DFT results

Q: What does r2SCAN+U give for Cu11V6O26 (space group P-1)?
A: The volume is 11.5 Å3/atom.
As measured, it has a volume of 11.49 Å³/atom (diffraction).

Q: What does HSE06+D3 give for rhombohedral Ga₄CdAs₄S (space group #160)?
A: The volume is 22.5 Å3/atom.

Q: What does HSEsol give for sulvanite-type NbCu₃Te₄?
A: The volume is 25.9 Å3/atom.

Task: estimate the r2SCAN+rVV10 result for orthorhombic NaSnHPO₄F (space group #62).
Answer: volume 12.7 Å3/atom
Experiment gives NaSnHPO4F (Pnma) a volume of 13.12 Å³/atom (diffraction).

Task: estimate the DFT (r2SCAN) result for Ti2PdCu2 (space group Immm) (no spin).
Answer: volume 14.0 Å3/atom

Q: What does DFT-PBEsol give for Ca3Ga2O6 (space group I4/mmm)?
A: The volume is 12.2 Å3/atom.

Q: What does r2SCAN+rVV10 give for shortite Na₂Ca₂C₃O₉?
A: The volume is 11.8 Å3/atom.
In experiments on it, the volume is 12.26 Å³/atom (293 K, diffraction).

Task: estimate the r2SCAN+rVV10 result for monoclinic KSbO₂ (space group #15).
Answer: volume 18.1 Å3/atom

Task: estimate the DFT (r2SCAN) result for L12 ZnPt₃.
Answer: volume 14.8 Å3/atom
Experimentally, it has a volume of 14.75 Å³/atom (diffraction).

Task: estimate the DFT (r2SCAN) result for Sr24V15O60(AsO4) (space group R3m).
Answer: volume 14.1 Å3/atom

Q: What does DFT (r2SCAN) give for monoclinic Ti₈C₃N₄ (space group #12)?
A: The volume is 10.4 Å3/atom.

Q: What does DFT (r2SCAN) give for BaLaGa3O7 (space group Cmm2)?
A: The volume is 15.1 Å3/atom.

Task: estimate the r2SCAN+rVV10 result for orthorhombic CdBa₂As₂ (space group #36).
Answer: volume 32.2 Å3/atom
As measured, it has a volume of 32.18 Å³/atom (150 K, diffraction).

Task: estimate the r2SCAN+rVV10 result for Ga2Se3 (space group P-3m1).
Answer: volume 22.2 Å3/atom
Experimentally, Ga2Se3 (Cc) has a volume of 24.56 Å³/atom (diffraction).

Q: What does r2SCAN+rVV10 give for tetragonal AlGaAg₂Te₄ (space group #82)?
A: The volume is 30.3 Å3/atom.

Task: estimate the DFT (r2SCAN) result for monoclinic TaSi₃₁ (space group #8).
Answer: volume 20.4 Å3/atom